{"formula": "orthorhombic SiNF", "sg": "No. 31", "xc": "optB86b-vdW", "calculated direct band gap [eV]": 5.17}
{"formula": "HfTi3Ni4", "sg": "Pm", "xc": "DFT-r2SCAN", "magnetic moment [μB per atom]": 0.00}
{"formula": "monoclinic La2O2(O2)", "sg": "No. 12", "xc": "DFT-r2SCAN", "mean atomic volume [Å^3/atom]": 15.5}
{"formula": "tetragonal Cs2OsO4Cl2", "sg": "No. 81", "xc": "r2SCAN+rVV10", "magnetic moment [μB per atom]": 0.00}
{"formula": "LiBH4", "sg": "P63mc", "xc": "DFT-HSE06", "calculated energy gap [eV]": 7.68}
{"formula": "tetragonal SrAl2ThO6", "sg": "No. 139", "xc": "DFT-r2SCAN", "mean atomic volume [Å^3/atom]": 10.8}
{"formula": "CoCl2·2H2O", "sg": "C2/m", "xc": "DFT-r2SCAN", "maximum on-site magnetic moment [μ_B]": 2.52, "μ_0M_s [T]": 0.00, "energy of the lowest non-ferromagnetic order relative to the ferromagnetic state [meV per magnetic atom]": -3, "measured": "ordered moment 3.3 μB (single crystal, for Co, neutron diffraction), saturation moment per atom 0.3333 μB (in a saturating field, 4 K, magnetization)"}
{"formula": "cubic K3InBr3Cl", "sg": "No. 221", "xc": "HSE06's gap, shifted by Allen-Heine-Cardona theory (PBEsol) and a learned potential's expansion (of a structure that only it relaxed)", "calculated energy gap (T = 300 K) [eV]": 2.12}
{"formula": "tetragonal GdRh2S", "sg": "No. 99", "xc": "DFT-r2SCAN", "ΔE_f [eV/atom]": -1.01}
{"formula": "triplite Mn2(PO4)F", "xc": "r2SCAN+rVV10", "maximum on-site magnetic moment [μ_B]": 4.19, "μ_0M_s [T]": 0.00, "energy of the lowest non-ferromagnetic order relative to the ferromagnetic state [meV per magnetic atom]": -16}
{"formula": "tetragonal PbEuS2", "sg": "No. 123", "xc": "r2SCAN+rVV10", "ΔE_f [eV/atom]": -1.58}
{"formula": "K4As2O7", "sg": "P1", "xc": "DFT-PBE", "ΔE_f [eV/atom]": -1.66}
{"formula": "CaAl2P2", "sg": "P63/mmc", "xc": "DFT-PBEsol", "mean atomic volume [Å^3/atom]": 21.0}
{"formula": "rhombohedral graphite (C)", "sg": "No. 166", "xc": "r2SCAN+D3", "magnetic moment [μB per atom]": 0.00}
{"formula": "monoclinic Na2CoO3", "sg": "No. 12", "xc": "r2SCAN+U", "compression modulus [GPa]": 114}
{"formula": "triclinic Na2MnO2", "sg": "No. 2", "xc": "DFT-r2SCAN", "magnetic moment [μB per atom]": 0.00}
{"formula": "TlMnO(OH)3", "sg": "P-1", "xc": "r2SCAN+U+rVV10", "mean atomic volume [Å^3/atom]": 11.1}
{"formula": "orthorhombic KClO4", "sg": "No. 62", "xc": "DD-r2SCANH", "difference between the lowest direct and fundamental band gaps (E_dir − E_g) in DD-r2SCANH [eV]": 0.04}
{"formula": "monoclinic CuTi2O5", "sg": "No. 15", "xc": "r2SCAN+U", "magnetic moment [μB per atom]": 0.00}
{"formula": "spinel Y2CdSe4", "sg": "Fd-3m", "xc": "GW (G0W0@r2SCAN)", "calculated energy gap [eV]": 2.02}
{"formula": "Sc3AlN4", "sg": "Cmmm", "xc": "DFT-r2SCAN", "mean atomic volume [Å^3/atom]": 10.7}
{"formula": "monoclinic P2OSF4", "sg": "No. 11", "xc": "r2SCAN+rVV10", "magnetic moment [μB per atom]": 0.00}
{"formula": "TlOCl", "sg": "P4/nmm", "xc": "r2SCAN+rVV10", "magnetic moment [μB per atom]": 0.00}
{"formula": "KAtF6", "sg": "Fm-3m", "xc": "PBE0", "calculated energy gap [eV]": 7.28}
{"formula": "Mg3(BO3)F3", "sg": "P63/m", "xc": "r2SCAN+rVV10", "mean atomic volume [Å^3/atom]": 10.3, "measured": "volume 10.41 Å³/atom (diffraction)"}
{"formula": "trigonal Ac3Bi2As", "sg": "No. 164", "xc": "DFT-r2SCAN", "mean atomic volume [Å^3/atom]": 38.4}
{"formula": "rhombohedral Cs2NaIrF6", "sg": "No. 166", "xc": "DFT-r2SCAN", "ε_∞ (r2SCAN)": 2.46}
{"formula": "orthorhombic LiBaI3", "sg": "No. 74", "xc": "DFT-HSE06", "calculated direct band gap [eV]": 4.08}
{"formula": "rocksalt SnAs", "sg": "No. 225", "xc": "DFT-PBE", "D_calc [g/cm3]": 6.58, "E_compound − E_competing phases [meV atom⁻¹]": 10, "cohesive energy per atom [eV/atom]": 3.13, "electronic DOS g(E_F) [per eV per atom]": 0.33}
{"formula": "LiInSi2Se6", "sg": "I-42d", "xc": "DFT-HSE06", "calculated energy gap [eV]": 2.46}
{"formula": "trigonal V3TeCl7", "sg": "No. 156", "xc": "r2SCAN+U+rVV10", "ΔE_f [eV/atom]": -1.29}
{"formula": "hexagonal HfFe6Ge6", "sg": "No. 191", "xc": "DFT-r2SCAN", "maximum on-site magnetic moment [μ_B]": 2.52, "μ_0M_s [T]": 0.00, "unsigned degree of spin polarisation at E_F [%]": 0.0, "energy of the lowest non-ferromagnetic order relative to the ferromagnetic state [meV per magnetic atom]": -34, "measured": "ordered moment 1.9 μB (for Fe, powder neutron diffraction at low temperature)"}